Simulation summary

As measured, GeBi2Te4 (hexagonal, R-3m) has a = 4.324, c = 41.38 Å. As measured, GeBi2Te4 (trigonal, R-3m) has a density of 7.512 g/cm³ (calculated from X-ray cell). GeBi2Te4 (R-3m) (ordering with R-3m symmetry, 40% of pairs unlike) was studied in r2SCAN+rVV10, where its unit-cell edge length a equals 4.337 Å, its unit-cell edge length c equals 42.02 Å, its volumetric mass density equals 7.285 g cm⁻³ and its average nearest-neighbour interatomic distance equals 3.030 Å.

Rh4Cu2In2BC (I4/mmm) was studied in r2SCAN meta-GGA, where its unit-cell edge length a equals 5.774 Å, its unit-cell edge length c equals 8.032 Å, its volumetric mass density equals 9.812 g cm⁻³, its average nearest-neighbour interatomic distance equals 2.179 Å, its shortest Cu–neighbor distance in the first coordination shell equals 1.977 Å and its longest Cu–neighbour distance in the first coordination sphere equals 2.039 Å.

CaAg6Ge2 (P4/mmm) was studied in r2SCAN meta-GGA, where its unit-cell edge length a equals 4.352 Å, its unit-cell edge length c equals 9.070 Å, its volumetric mass density equals 8.048 g cm⁻³, its average nearest-neighbour interatomic distance equals 2.705 Å, its shortest Ag–neighbor distance in the first coordination shell equals 2.617 Å and its longest Ag–neighbour distance in the first coordination sphere equals 3.329 Å.

In3Al2Sb3As2 (Cm) was studied in HSE06 hybrid DFT, where its unit-cell edge length a equals 14.56 Å, its lattice parameter b equals 4.386 Å, its unit-cell edge length c equals 10.69 Å, its volumetric mass density equals 5.103 g cm⁻³, its average nearest-neighbour interatomic distance equals 2.588 Å and its conventional unit cell angle β equals 119.4 degrees.

Hf2ZrGeO8 (Cmmm) was studied in r2SCAN meta-GGA, where its unit-cell edge length a equals 6.680 Å, its lattice parameter b equals 6.686 Å, its unit-cell edge length c equals 6.303 Å, its volumetric mass density equals 7.655 g cm⁻³ and its average nearest-neighbour interatomic distance equals 1.984 Å.

SiGe3N4O2 (P1) (+3% (001) biaxial strain) was studied in HSE06 hybrid DFT, where its unit-cell edge length a equals 5.204 Å, its lattice parameter b equals 5.587 Å, its unit-cell edge length c equals 5.368 Å, its volumetric mass density equals 3.997 g cm⁻³, its average nearest-neighbour interatomic distance equals 1.736 Å and its shortest N–neighbor distance in the first coordination shell equals 1.741 Å.

Within HSE06 hybrid DFT, LiLu2NbO6 (P21/c) (+0.8% (010) biaxial strain) is found to have a unit-cell edge length a of 5.297 Å, a lattice parameter b of 5.479 Å, a unit-cell edge length c of 9.510 Å, a volumetric mass density of 7.663 g cm⁻³, an average nearest-neighbour interatomic distance of 2.024 Å and a shortest Lu–neighbor distance in the first coordination shell of 2.179 Å.

As measured, AgSbS2 (C2/c) has a = 12.859, c = 13.227 Å (295 K, powder XRD, on the paper's own axes). As measured, unstrained AgSbS2 (miargyrite, C2/c) has a density of 5.29 g/cm³ (calculated from X-ray cell). α-AgSbS2 (C2/c) (+1.2% (100) biaxial strain) was studied in r2SCAN meta-GGA, where its unit-cell edge length a equals 12.64 Å, its lattice parameter b equals 4.670 Å, its unit-cell edge length c equals 13.43 Å, its volumetric mass density equals 4.979 g cm⁻³, its average nearest-neighbour interatomic distance equals 2.454 Å and its shortest S–neighbor distance in the first coordination shell equals 2.391 Å.

Cu2HfSSe2 (C2/m) (-1.2% [010] uniaxial strain) was studied in HSE06 hybrid DFT, where its unit-cell edge length a equals 18.85 Å, its lattice parameter b equals 3.774 Å, its unit-cell edge length c equals 6.865 Å, its volumetric mass density equals 6.766 g cm⁻³, its average nearest-neighbour interatomic distance equals 2.402 Å and its shortest Se–neighbor distance in the first coordination shell equals 2.398 Å.

MgMnCu4Zn2 (P4/mmm) was studied in r2SCAN meta-GGA, where its unit-cell edge length a equals 4.194 Å, its unit-cell edge length c equals 6.004 Å, its volumetric mass density equals 7.299 g cm⁻³ and its average nearest-neighbour interatomic distance equals 2.565 Å.

PbSiGe2 (Amm2) (+1.6% [100] uniaxial strain) was studied in r2SCAN meta-GGA, where its unit-cell edge length a equals 4.210 Å, its lattice parameter b equals 8.399 Å, its unit-cell edge length c equals 11.90 Å, its volumetric mass density equals 6.004 g cm⁻³, its average nearest-neighbour interatomic distance equals 2.494 Å and its shortest Si–neighbor distance in the first coordination shell equals 2.404 Å.

Zr4NO (I41md) (-1% [001] uniaxial strain) was studied in r2SCAN meta-GGA, where its unit-cell edge length a equals 7.667 Å, its unit-cell edge length c equals 6.526 Å, its volumetric mass density equals 6.838 g cm⁻³, its average nearest-neighbour interatomic distance equals 2.245 Å, its shortest N–neighbor distance in the first coordination shell equals 2.242 Å and its longest N–neighbour distance in the first coordination sphere equals 2.267 Å.

Co2NiPd (P4/nmm) was studied in DFT (PBEsol), where its unit-cell edge length a equals 2.556 Å, its unit-cell edge length c equals 14.12 Å, its volumetric mass density equals 10.19 g cm⁻³ and its average nearest-neighbour interatomic distance equals 2.461 Å.

Cu4Cd2HfSnS8 (Amm2) (-1.6% [100] uniaxial strain) was studied in HSE06 hybrid DFT, where its unit-cell edge length a equals 7.832 Å, its lattice parameter b equals 7.959 Å, its unit-cell edge length c equals 10.97 Å, its volumetric mass density equals 5.015 g cm⁻³, its average nearest-neighbour interatomic distance equals 2.372 Å and its shortest Hf–neighbor distance in the first coordination shell equals 2.391 Å.

Within r2SCAN+D3(BJ), Hf2NbSe2Te4 (P3m1) (+3% (0001) biaxial strain) is found to have a unit-cell edge length a of 3.900 Å, a unit-cell edge length c of 19.53 Å, a volumetric mass density of 7.217 g cm⁻³, an average nearest-neighbour interatomic distance of 2.800 Å, a shortest Hf–neighbor distance in the first coordination shell of 2.698 Å and a longest Hf–neighbour distance in the first coordination sphere of 2.865 Å.

Within r2SCAN+rVV10, WSn2S6 (C2/m) (+2% [010] uniaxial strain) is found to have a unit-cell edge length a of 15.96 Å, a lattice parameter b of 3.597 Å, a unit-cell edge length c of 7.244 Å, a volumetric mass density of 5.003 g cm⁻³, an average nearest-neighbour interatomic distance of 2.471 Å and a shortest W–neighbor distance in the first coordination shell of 2.366 Å.

Within r2SCAN meta-GGA, Co6CuAg (Pmm2) (under 7.5 GPa pressure) is found to have a unit-cell edge length a of 4.072 Å, a lattice parameter b of 5.102 Å, a unit-cell edge length c of 4.351 Å, a volumetric mass density of 9.644 g cm⁻³, an average nearest-neighbour interatomic distance of 2.431 Å and a shortest Co–neighbor distance in the first coordination shell of 2.375 Å.

When unstrained Ag2SiS3 (monoclinic, P21/c) is measured, the density is 4.3988 g/cm³ (calculated from X-ray cell). Ag2SiS3 (P21/c) (+2% (001) biaxial strain) was studied in r2SCAN meta-GGA, where its unit-cell edge length a equals 6.762 Å, its lattice parameter b equals 6.781 Å, its unit-cell edge length c equals 13.11 Å, its volumetric mass density equals 4.323 g cm⁻³, its average nearest-neighbour interatomic distance equals 2.265 Å and its shortest S–neighbor distance in the first coordination shell equals 2.094 Å.

Fe2CoNiGe8 (Immm) (+0.8% (010) biaxial strain) was studied in DFT (PBEsol), where its unit-cell edge length a equals 6.130 Å, its lattice parameter b equals 8.038 Å, its unit-cell edge length c equals 8.119 Å, its volumetric mass density equals 6.728 g cm⁻³, its average nearest-neighbour interatomic distance equals 2.291 Å and its shortest Ni–neighbor distance in the first coordination shell equals 2.293 Å.

Experimentally, Ta2Se3 (P21/m) has a = 6.495, b = 3.408, c = 9.206 Å (cell quoted from ICSD 42982, on the paper's own axes). Experimentally, unstrained Ta2Se3 (Mo2S3 type, P21/m) has a density of 10.04 g/cm³ (X-ray density, X-ray diffraction). Within r2SCAN meta-GGA, Ta2Se3 (P21/m) (+3% (001) biaxial strain) is found to have a unit-cell edge length a of 6.810 Å, a lattice parameter b of 3.528 Å, a unit-cell edge length c of 9.206 Å, a volumetric mass density of 9.361 g cm⁻³, an average nearest-neighbour interatomic distance of 2.582 Å and a shortest Se–neighbor distance in the first coordination shell of 2.525 Å.

Within HSE06 hybrid DFT, ordered Zr0.75Ti0.25O2 (P-43m) (under 5 GPa pressure) is found to have a unit-cell edge length a of 5.028 Å, a volumetric mass density of 5.871 g cm⁻³, an average nearest-neighbour interatomic distance of 1.985 Å, a shortest O–neighbor distance in the first coordination shell of 1.846 Å, a longest O–neighbour distance in the first coordination sphere of 2.084 Å and a change in cell volume of -2.041 %.

Sn2Ge2SeTe3 (Pm) was studied in r2SCAN+rVV10, where its unit-cell edge length a equals 4.690 Å, its lattice parameter b equals 4.193 Å, its unit-cell edge length c equals 11.86 Å, its volumetric mass density equals 6.013 g cm⁻³, its average nearest-neighbour interatomic distance equals 2.724 Å and its conventional unit cell angle β equals 90.70 degrees.

In4Ga2AlAs7 (C2) was studied in HSE06 hybrid DFT, where its unit-cell edge length a equals 13.25 Å, its lattice parameter b equals 5.917 Å, its unit-cell edge length c equals 9.332 Å, its volumetric mass density equals 5.271 g cm⁻³, its average nearest-neighbour interatomic distance equals 2.515 Å and its conventional unit cell angle β equals 97.99 degrees.

Within r2SCAN meta-GGA, Cu3Pd3In2SnSb (Pm) is found to have a unit-cell edge length a of 5.417 Å, a lattice parameter b of 4.373 Å, a unit-cell edge length c of 7.567 Å, a volumetric mass density of 9.079 g cm⁻³, an average nearest-neighbour interatomic distance of 2.604 Å and a conventional unit cell angle β of 90.38 degrees.

C8H12S4 (P-1) (under 3 GPa pressure) was studied in HSE06+D3, where its unit-cell edge length a equals 6.243 Å, its lattice parameter b equals 6.136 Å, its unit-cell edge length c equals 6.810 Å, its volumetric mass density equals 1.732 g cm⁻³, its average nearest-neighbour interatomic distance equals 1.246 Å and its shortest C–neighbor distance in the first coordination shell equals 1.087 Å.

Y6ScGaN8 (P2/m) (-3% (001) biaxial strain) was studied in r2SCAN meta-GGA, where its unit-cell edge length a equals 5.731 Å, its lattice parameter b equals 3.270 Å, its unit-cell edge length c equals 11.27 Å, its volumetric mass density equals 6.054 g cm⁻³, its average nearest-neighbour interatomic distance equals 2.319 Å and its shortest Sc–neighbor distance in the first coordination shell equals 2.256 Å.

Experiment gives unstrained Hf3Ge2 (U3Si2 type, P4/mbm) a = 7.06, c = 3.72 Å. Hf3Ge2 (P4/mbm) (-3.6% biaxial strain in the (001) plane) was studied in r2SCAN meta-GGA, where its unit-cell edge length a equals 6.859 Å, its unit-cell edge length c equals 3.813 Å, its volumetric mass density equals 12.60 g cm⁻³, its average nearest-neighbour interatomic distance equals 2.627 Å, its shortest Ge–neighbor distance in the first coordination shell equals 2.513 Å and its longest Ge–neighbour distance in the first coordination sphere equals 2.828 Å.

CsBaBi (P4/nmm) (under 3 GPa pressure) was studied in HSE06 hybrid DFT (remark: doubtful: two programs disagree under PBEsol), where its unit-cell edge length a equals 5.636 Å.

Within r2SCAN meta-GGA, Mo2RhPt (Cmmm) is found to have a unit-cell edge length a of 5.432 Å, a lattice parameter b of 8.060 Å, a unit-cell edge length c of 2.715 Å, a volumetric mass density of 13.69 g cm⁻³, an average nearest-neighbour interatomic distance of 2.715 Å and a shortest Pt–neighbor distance in the first coordination shell of 2.715 Å.

CuPt-ordered InAs0.5Sb0.5 was studied in r2SCAN meta-GGA, where its unit-cell edge length a equals 4.480 Å, its unit-cell edge length c equals 21.98 Å, its volumetric mass density equals 5.558 g cm⁻³ and its average nearest-neighbour interatomic distance equals 2.697 Å.

Within DFT (PBEsol), NdCo2Cd (Pmma) is found to have a unit-cell edge length a of 4.970 Å, a lattice parameter b of 3.975 Å, a unit-cell edge length c of 7.238 Å, a volumetric mass density of 8.697 g cm⁻³ and an average nearest-neighbour interatomic distance of 2.551 Å.

Sn9Si2C (P3m1) was studied in r2SCAN meta-GGA, where its unit-cell edge length a equals 4.321 Å, its unit-cell edge length c equals 21.67 Å, its volumetric mass density equals 5.386 g cm⁻³, its average nearest-neighbour interatomic distance equals 2.576 Å, its shortest C–neighbor distance in the first coordination shell equals 2.205 Å and its longest C–neighbour distance in the first coordination sphere equals 2.205 Å.